{"formula": "ScFeSi", "sg": "P4/nmm", "case": "neutral Sc interstitial, 24-atom cell", "xc": "TPSS", "mean density of states in a window of roughly ±0.4 eV centred on EF [states/eV per atom]": 0.723}
{"formula": "Br3CsMg", "sg": "P6_3/mmc, #194", "case": "(10-10) facet, 6.5 Å thick layer", "xc": "evGW0@r²SCAN", "remark": "doubtful", "calculated Eg [eV]": 7.69}
{"formula": "IrZr3", "sg": "C2, #5", "case": "copper at the iridium position (Cu_Ir), site fraction 1/8", "xc": "DFT (LDA)", "remark": "doubtful: it includes the strain energy of another functional's geometry", "energy of substitution [eV]": 2.00}
{"formula": "GeTa2", "sg": "Pnma, #62", "case": "(100) facet, 6.8 Å thick layer", "xc": "hybrid DFT (HSE06)", "WF [eV]": 3.38}
{"formula": "HfNbO6Pb2", "sg": "I4mm, #107", "case": "neutral missing oxygen atom (V_O) (site 3 of 3), 30 atoms per supercell", "xc": "DFT-PBEsol", "mean density of states in a window of roughly ±0.4 eV centred on EF [states/eV per atom]": 0.341}
{"formula": "ordered PbS0.25Te0.75", "sg": "C2/m, #12", "xc": "DFT (r2SCAN)", "calculated lowest direct band-gap energy E_dir [eV]": 1.017}
{"formula": "RhAu4", "case": "(101) film, about 10 Å thick ({531} on the underlying cubic axes), with Pt for the outermost Au", "xc": "DFT-PBEsol", "calculated Eg [eV]": 0.00}
{"formula": "beta-C2CdO4", "case": "phosphorus at the carbon position (P_C), site fraction 1/8", "xc": "hybrid DFT (HSE06)", "calculated largest energy gap near the Fermi level [eV]": 2.702, "calculated energy gap between occupied and unoccupied states [eV]": 2.169, "total spin moment per cell [Bohr magnetons]": 1, "maximum atom-resolved spin moment [Bohr magnetons]": 0.162}
{"formula": "anatase O2Ti", "case": "hydrogen at the oxygen position (H_O), with 12.5% hydrogen", "xc": "DFT-PBEsol", "remark": "doubtful: the moment doesn't fit the electron count, so bands are partly filled on this k-mesh", "calculated largest energy gap near the Fermi level [eV]": 2.468, "calculated energy gap between occupied and unoccupied states [eV]": 0.000, "measured": "undoped O2Ti (I41/amd): optical gap 3.2 eV (the edge, not the first allowed direct transition, at room temperature, by optical absorption)"}
{"formula": "GeSb4Zn3", "sg": "I-42m, #121", "xc": "DFT (LDA)", "mean density of states in a window of roughly ±0.4 eV centred on EF [states/eV per atom]": 0.468}
{"formula": "MoPd5", "sg": "Cmmm, #65", "case": "(010) facet, 5.8 Å thick layer", "xc": "DFT (LDA)", "remark": "doubtful: it includes the strain energy of another functional's geometry", "γ_surf [J/m^2]": 1.94}
{"formula": "CdSiSbAs", "sg": "I212121", "xc": "DFT (r2SCAN)", "bulk modulus B0 [GPa]": 58}
{"formula": "CFeLaN", "sg": "P4/nmm, #129", "case": "(100) facet, 3.6 Å thick layer", "xc": "r²SCAN+rVV10", "WF [eV]": 2.86}
{"formula": "Y5Bi4Se", "sg": "I4/m", "case": "(110) surface, 6.9 Å film", "xc": "DFT-PBEsol", "γ_surf [J/m^2]": 0.88}
{"formula": "CuLaPdSb2", "sg": "Cmme, #67", "case": "indium at the antimony position (In_Sb) (4-fold site), site fraction 1/12", "xc": "DFT (r2SCAN)", "mean density of states in a window of roughly ±0.4 eV centred on EF [states/eV per atom]": 0.398}
{"formula": "FePPd", "sg": "P4/nmm, #129", "case": "arsenic at the phosphorus position (As_P), site fraction 1/8", "xc": "DFT (r2SCAN)", "spin polarization near the Fermi level [%]": -56.71, "total spin moment per cell [Bohr magnetons]": 7.577, "maximum atom-resolved spin moment [Bohr magnetons]": 1.501}
{"formula": "Zr6PdSn2", "sg": "P31m", "case": "Bi substituting for Sn, 1 in 6", "xc": "mBEEF", "remark": "doubtful: it includes the strain energy of another functional's geometry", "energy of substitution [eV]": 0.21}
{"formula": "CoFe5Rh2", "sg": "I4/mmm, #139", "xc": "DFT (r2SCAN)", "net magnetization [Bohr magnetons per atom]": 2.34}
{"formula": "In4GaAs5", "sg": "I-4m2", "case": "(100) surface, 8.5 Å film", "xc": "BEEF-vdW", "conduction band minimum below the vacuum level [eV]": 4.31}
{"formula": "AlClO", "sg": "Pca2_1, #29", "case": "freestanding sheet, 1L", "xc": "HSE06+D3", "conduction-band effective mass [mₑ]": 0.50}
{"formula": "Hf2NbO8Ti", "sg": "Pmm2, #25", "xc": "DFT-PBEsol", "mean density of states in a window of roughly ±0.4 eV centred on EF [states/eV per atom]": 0.146}
{"formula": "AuNi2Sn2", "sg": "P3m1, #156", "case": "(11-20) facet, 6.4 Å thick layer", "xc": "r²SCAN+rVV10", "remark": "doubtful", "mean density of states in a window of roughly ±0.2 eV centred on EF [states/eV per atom]": 0.586}
{"formula": "BaInPt2", "sg": "P6_3/mmc, #194", "xc": "optB88-vdW", "remark": "doubtful: it includes the strain energy of another functional's geometry", "E_f [eV atom⁻¹]": -0.70}
{"formula": "Al6CoFe5", "sg": "Cmmm, #65", "xc": "r²SCAN+rVV10", "remark": "doubtful: it includes the strain energy of another functional's geometry", "E_f [eV atom⁻¹]": -0.23}
{"formula": "Cu2Nb", "sg": "P6/mmm, #191", "case": "(11-20) facet, 4.2 Å thick layer", "xc": "HSE12s+SOC", "WF [eV]": 4.51}
{"formula": "Cd4MnSe4Te", "sg": "I-4, #82", "xc": "vdW-DF2", "maximum atom-resolved spin moment [Bohr magnetons]": 4.213}
{"formula": "Ag4Cu3", "sg": "C2/m, #12", "case": "(110) facet, 10.9 Å thick layer", "xc": "r²SCAN+SOC", "mean density of states in a window of roughly ±0.2 eV centred on EF [states/eV per atom]": 0.284}
{"formula": "CFe2", "sg": "Pbcm, #57", "case": "(010) facet, 4.9 Å thick layer", "xc": "PBEsol+DMFT", "max. long-lived d moment (PM state) [Bohr magnetons]": 2.474, "highest instantaneous on-site magnetic moment of the d electrons [Bohr magnetons]": 2.738}
{"formula": "IrLaO6Sb", "sg": "P312, #149", "case": "neutral interstitial fluorine (F_i), 27 atoms per supercell", "xc": "r²SCAN+D3(BJ)", "mean density of states in a window of roughly ±0.4 eV centred on EF [states/eV per atom]": 0.276, "spin polarization near the Fermi level [%]": -66.81, "total spin moment per cell [Bohr magnetons]": 4, "maximum atom-resolved spin moment [Bohr magnetons]": 0.686}
{"formula": "CoRh", "sg": "I4_1/amd, #141", "case": "(100) facet, 5.4 Å thick layer", "xc": "DFT (r2SCAN)", "calculated Eg [eV]": 0.00}
{"formula": "GaHfMgRh", "sg": "F-43m, #216", "case": "indium at the gallium position (In_Ga), site fraction 1/8", "xc": "DFT-PBEsol", "energy of substitution [eV]": 0.68}
{"formula": "Ta5W3", "sg": "P4/mmm, #123", "case": "(110) facet, 9.1 Å thick layer", "xc": "DFT-PBEsol", "WF [eV]": 4.84}